{"formula": "Tl2Ga2Se3Te", "sg": "R3m, No. 160", "case": "+2.4% biaxial strain in the (0001) plane", "xc": "PBE0+SOC", "calculated minimum direct band gap [eV]": 0.712}
{"formula": "NaAlS2", "sg": "R3m, No. 160", "xc": "DFT (PBEsol)", "volume per atom [Å³ per atom]": 18.0}
{"formula": "MgCdHgTe3", "sg": "Cm", "xc": "DFT (PBEsol)", "bulk modulus [GPa]": 39}
{"formula": "ceria (CeO2)", "sg": "Fm-3m, No. 225", "xc": "HSE06 hybrid DFT", "calculated band gap [eV]": 3.50, "experiment": "band gap 3.2 eV (fluorite, single crystal, UV-visible absorption)"}
{"formula": "LiPdIn2", "sg": "Fm-3m, No. 225", "xc": "PET-OMAD-S (machine-learned potential)", "volume per atom [Å³ per atom]": 17.3}
{"formula": "Ag2Pb2Se3", "sg": "C2/m, No. 12", "xc": "DFT (PBEsol)", "volume per atom [Å³ per atom]": 24.8}
{"formula": "altaite (PbTe)", "case": "+2.25% uniaxial strain along [110], other dimensions held", "xc": "GFN1-xTB (tight binding)", "strain energy [meV/atom]": 7.821, "uniaxial stress (+ tensile, − compressive) [GPa]": 3.609}
{"formula": "HfTiS6", "sg": "Pm, No. 6", "xc": "rVV10", "volume per atom [Å³ per atom]": 20.1}
{"formula": "Al4PAs3", "sg": "R3m, No. 160", "xc": "DFT (PBEsol)", "ε(0)": 11.3}
{"formula": "Ta6NiPt3", "sg": "Amm2", "case": "-0.75% biaxial strain in the (100) plane", "xc": "DFT (PBEsol)", "distance from platinum to the furthest atom in its first coordination sphere [Å]": 3.287, "out-of-plane strain normal to (100) [%]": 0.633}
{"formula": "AlB3P2Sb2", "sg": "Cmm2, No. 35", "case": "at 12 GPa", "xc": "MS1", "mean density of states in a window of roughly ±0.2 eV centred on EF [states/eV per atom]": 0.032}
{"formula": "Ti2CuAl3", "sg": "Pm, No. 6", "xc": "HSE06 hybrid DFT", "volume per atom [Å³ per atom]": 15.4}
{"formula": "TiAgZnGa", "sg": "P4mm", "xc": "DFT (PBEsol)", "bulk resistivity × MFP, directional mean [10⁻¹⁶ Ω m²]": 14.67, "basal-plane ρλ [10⁻¹⁶ Ω m²]": 13.89, "bulk resistivity × MFP, c direction [10⁻¹⁶ Ω m²]": 16.52, "νH": 0.324, "longitudinal wave velocity of the polycrystalline aggregate [km/s]": 4.810, "vt (polycrystal) [km/s]": 2.454}
{"formula": "Fe2NiB2", "sg": "P2/m, No. 10", "xc": "PET-OMat-S (machine-learned potential)", "volume per atom [Å³ per atom]": 8.7}
{"formula": "Sc4AuAg3", "sg": "P4/mmm, No. 123", "xc": "r²SCAN+SOC", "E_form [eV/atom]": -0.45}
{"formula": "KN3", "sg": "R-3m, No. 166", "xc": "SG4", "remark": "doubtful", "electron band mass [m0]": 1.26}